optB88-vdW gives HfPtS2Se2 in P2/m a calculated VBM–CBM gap of 0.5 eV.
DFT (LDA) gives LaYNb2O8 in C2 (remark: doubtful: it includes the strain energy of another functional's geometry) a formation energy from the elements of -3.5 eV atom⁻¹.
DFT-PBEsol predicts that PbSiGe₂ in P4̄m2 (remark: doubtful) has an average DOS within approximately ±0.2 eV of the Fermi level of 0.088 states/eV per atom.
PET-OMat-S (machine-learned potential) predicts that Ni₂GeSi in Pmm2 has a lowest ω_opt(Γ) (< 0 if imaginary) of 139.7 cm-1.
PBE+D3(BJ) predicts that molybdenum vanadium sulfide (MoVS₄) in P3̄m1 (uniaxial strain ∥ [11̄00]: -0.5%) has an average DOS within approximately ±0.4 eV of the Fermi level of 0.277 states/eV per atom, a DOS spin polarization near EF of -17.32 %, a largest single-site spin moment (m_max) of 0.709 Bohr magnetons, an energy relative to the unstrained structure of 0.296 meV per atom and a uniaxial stress σ (positive in tension) of -0.977 GPa.
DFT-PBE predicts that platinum lead antimonide (Pt₆PbSb) in P4/mmm (uniaxial strain ∥ [110]: +1.5%) has an a-axis lattice constant of 4.138 Å, a unit-cell parameter c of 8.106 Å, a D_calc of 17.94 g/cm³, a mean nearest-neighbor separation of 2.865 Å, a shortest bond length from Pt to its first coordination sphere of 2.854 Å and a longest Pt–X distance (X = first-shell neighbor) of 2.955 Å.
DFT-PBEsol predicts that intermetallic Ag₂PdSn in Pm has an average DOS within approximately ±0.2 eV of the Fermi level of 0.358 states/eV per atom.
optB88-vdW gives SbTaN2O in Fmmm a directional harmonic mean hole mass ⟨1/mh*⟩⁻¹ of 0.135 m₀.
PET-OMat-S (machine-learned potential) predicts that TaSi₄C₅ in P3m1 has a lowest ω_opt(Γ) (< 0 if imaginary) of 76.98 cm-1.
r2SCAN0 predicts that Ti₂SrB₂O₇ in R32 has a calculated VBM–CBM gap of 1.7 eV.
LAK predicts that lead tin germanide (PbSn₃Ge₄) in Amm2 has a formation energy from the elements of 0.1 eV atom⁻¹.
DFT-r2SCAN gives O3-NaCoO2 in R-3m (+0.8% uniaxial strain along [1-100]) a mean lateral strain ε_lat of -0.186 %.
DFT-HSE06 predicts that a 2D sheet of GeSSe (remark: doubtful) has an ionization potential (IP) of 6.5 eV.
revPBE predicts that iron bismuth phosphide (Fe₄BiP) in P4mm (remark: doubtful: it includes the strain energy of another functional's geometry) has a formation energy from the elements of 0.2 eV atom⁻¹.
DFT-PBEsol predicts that V4Zn5 in I4/mmm has an average DOS within approximately ±0.2 eV of the Fermi level of 0.678 states/eV per atom.
DFT-PBE gives intermetallic AuCo₄In₃ in P6̄m2 (pressure: 5 GPa) a magnetic moment per atom of 0.8 μB/atom.
DFT (LDA) gives Mo in P63/mmc an average DOS within approximately ±0.2 eV of the Fermi level of 1.315 states/eV per atom, an average band velocity magnitude at EF of 5.227 10⁵ m/s and an energy relative to the body-centred cubic (bcc) structure of 449.9 meV per atom.
DFT-PBE predicts that Co₂Ti₃SiP₂ in Cmcm has a magnetic moment per atom of 0.0 μB/atom.
DFT-PBE predicts that intermetallic Ni₂AuIn₃ in Cccm has a volume of 20 Å^3/atom.
DFT-PBEsol gives ZrHfSi₂S₈ in P422 a D_calc of 4.493 g/cm³, a mean nearest-neighbor separation of 2.253 Å, an a-axis lattice constant of 6.268 Å, a unit-cell parameter c of 5.479 Å and a mean Si-site bond distance (CN = 4) of 2.175 Å.
DFT-PBEsol gives palladium telluride (PdTe₂) in P3̄m1 an average DOS within approximately ±0.2 eV of the Fermi level of 0.479 states/eV per atom, an average band velocity magnitude at EF of 6.689 10⁵ m/s, a direction-averaged ωp of 5.706 eV, a Drude plasma energy ħω_p along the c axis of 5.377 eV, a product of resistivity and electron mean free path, averaged over directions of 12.90 10⁻¹⁶ Ω m² and a basal-plane resistivity scaling figure of merit (ρ0λ) of 12.59 10⁻¹⁶ Ω m². As measured, it has a plasma energy of 4.5 eV (in the basal plane, 10 K, infrared reflectivity) and a plasma energy of 4.5 eV (roughly, in the basal plane, at a low temperature, from the optical conductivity's spectral weight, on a single crystal).
HSE06@PBE gives SnSiO₄ in Cmmm (uniaxial strain ∥ [100]: +1%) a calculated minimum direct band gap of 3.574 eV.
r2SCAN+D3(BJ) gives BiSeBr in Pnma (fixed BiSBr cell) an average electron effective mass of 0.32 m₀.
DFT-PBE predicts that Si₃CGe₂ in Imm2 has an average DOS within approximately ±0.2 eV of the Fermi level of 0.083 states/eV per atom.
DFT-PBEsol gives intermetallic Pt₃In₂ in P6₃/mmc (uniaxially strained by -2.25% along [0001], zero transverse strain) a mean nearest-neighbor separation of 2.720 Å, a shortest bond length from In to its first coordination sphere of 2.702 Å and a longest In–X distance (X = first-shell neighbor) of 2.884 Å.
SevenNet-l3i5 (machine-learned potential) predicts that Ga2Al2GeO8 in Cm has a volume of 11 Å^3/atom.
DFT-PBE gives gallium aluminum nitride (Ga₅AlN₆) in P3m1 a calculated minimum direct band gap of 2.287 eV.
RPBE gives FeLaO₂S in P4/mmm (remark: doubtful: it includes the strain energy of another functional's geometry) a formation energy from the elements of -1.6 eV atom⁻¹.
MACE-MPA-0 (machine-learned potential) predicts that h-MgO in P6₃/mmc has a volume of 11 Å^3/atom. As measured, MgO (Fm-3m) has a volume of 9.35 Å³/atom (300 K, diffraction).
DFT-PBE gives YSc2Al2N5 in R3m (remark: doubtful: the gap is so narrow that the bands may be inverted) an average electron effective mass of 0.31 m₀.
LDA (VWN) predicts that intermetallic AuAg in Pm (+2.25% [010]/[001] shear strain) has an average DOS within approximately ±0.2 eV of the Fermi level of 0.258 states/eV per atom.
DFT-HSE06 gives AlIn₇P₆Sb₂ in Pm a calculated minimum direct band gap of 0.381 eV.